Measurements on bulk BiLi (P4/mmm) find a band gap of 0 eV (a metal, no gap).
Task: estimate the optB86b-vdW result for the α-BiLi (110) surface (11.8 Å film).
Answer: computed energy gap 0.00 eV

Q: What does PBE0@PBE give for the Cd₂PI (112̄0) surface (P3m1) (10.9 Å film)?
A: The computed energy gap is 2.43 eV.

In experiments on Ta3Ge (Pm-3n), the band gap is 0 eV (A15 (Cr3Si type), a metal, no gap).
Q: What does LDA give for A15 Ta3Ge (Pm-3n)?
A: The computed energy gap is 0.00 eV.

Task: estimate the WC result for sodium tungstate (Na₂WO₄) (Fd3̄m).
Answer: computed energy gap 4.91 eV

Q: What does r²SCAN give for the (11-20) surface of LiNbO2 (P63/mmc) (5.8 Å film)?
A: The computed energy gap is 0.18 eV.

Measurements on bulk HfO2 (phase not stated) find a band gap of 5.68 eV (approximate value).
Task: estimate the LDA result for the tetragonal hafnium oxide (100) surface (10.8 Å film) (remark: doubtful: the cells may differ in a second way, such as a distortion that only some of them made, so their differences needn't come from the stated change).
Answer: computed energy gap 3.69 eV

Task: estimate the HSE06@PBE result for the ordered Mg₀.₅Zn₀.₅Se (112̄0) surface (P3m1) (6.1 Å film).
Answer: computed energy gap 3.46 eV

When bulk ZnGeN2 (beta-NaFeO2-type orthorhombic, Pna21) is measured, the band gap is 3.4 eV (powder, UV-vis diffuse reflectance).
Task: estimate the LDA result for the orthorhombic zinc germanium nitride (100) surface (8.2 Å film).
Answer: computed energy gap 1.18 eV

Experimentally, bulk NbP (I41md) has a band gap of 0 eV (a metal, no gap).
Task: estimate the WC result for the (110) surface of niobium phosphide (NbP) (I4₁md) (10.6 Å film).
Answer: computed energy gap 0.00 eV

Task: estimate the PBEsol+D3 result for the ordered Ge₀.₅Si₀.₅O₂ (001) surface (P2₁/c) (7.0 Å film).
Answer: computed energy gap 2.83 eV

Task: estimate the revPBE result for Zr₂HfCN₂ (Immm).
Answer: computed energy gap 0.00 eV

Task: estimate the r²SCAN result for barium nickel sulfide (BaNiS₂) (P4/nmm).
Answer: computed energy gap 0.00 eV